Q: What does MACE-MPA-0 (machine-learned potential) give for Sr$_2$HfSnO$_6$ [I4/m]?
A: The atomic volume is 13.8 Å3/atom.

Q: What does PBE give for InP3O9 [Cc]?
A: The atomic volume is 13.9 Å3/atom.
Measurements on it find a volume of 13.12 Å³/atom (diffraction).